Calculated properties

At the HSEsol level, Li2TeF6 (space group P-31m) shows a computed smallest direct gap of 5.515 eV and a hole mass (harmonic mean over directions) of 1.337 m_e.
At the HISS+SOC level, the (010) TiCs2F4Cl2 surface (space group No. 12) (13.7 Å slab) shows a computed smallest direct gap of 5.502 eV.
At the HSE06 level, a sheet of SrPbZn2O2S2 (space group P3m1) (1 layer) shows a computed smallest direct gap of 1.591 eV.
At the PBEsol+D3(BJ) level, the (010) TlSrO2Br surface (space group No. 11) (4.4 Å slab) shows a computed smallest direct gap of 2.556 eV.
According to HSE06+D3(BJ), a 2D form of Mo2TiS5Se (space group No. 8) (1L) has a computed smallest direct gap of 0.639 eV.
According to LDA, the (001) CdTe surface (space group No. 62) (15.3 Å slab) has a computed smallest direct gap of 0.943 eV. As measured, bulk CdTe (zincblende, F-43m) has a band gap of 1.4 eV.
At the LDA level, AlNaSe2 (space group No. 122) shows a computed smallest direct gap of 2.509 eV.
According to PBEsol, the (100) Ga2In3PSb4 surface (space group No. 44) (8.8 Å slab) has a computed smallest direct gap of 0.486 eV.
At the HSE06+D3(BJ) level, a 2D form of Be2H3BO5 (space group No. 1) (1L) shows a computed smallest direct gap of 4.760 eV.
At the PBEsol level, CsRbPb2Bi2 (space group Imm2) shows a computed smallest direct gap of 0.450 eV.
At the HSE06 level, Ba4N2HBr (space group R-3m) shows a computed smallest direct gap of 2.070 eV.
At the r2SCAN level, the (001) surface of SrTeO4 (space group C2/c) (4.1 Å film) shows a computed smallest direct gap of 2.272 eV.
According to LDA, the (100) PbCa2 surface (space group No. 62) (7.4 Å slab) has a computed smallest direct gap of 0.227 eV. In the lab, bulk PbCa2 (Pnma) shows a band gap of 0.46 eV (temperature dependence of resistivity).
According to mTASK, cubic ZnO2 has a computed smallest direct gap of 4.173 eV.
At the HSE06+D3(BJ) level, ZrSeHI (space group R3m) shows a computed smallest direct gap of 2.652 eV.
According to HSE06, the (001) surface of BaCu2S2 (space group Pnma) (5.1 Å film) has a computed smallest direct gap of 1.812 eV. Experimentally, bulk BaCu2S2 (α, Pnma) has a band gap of 2.3 eV.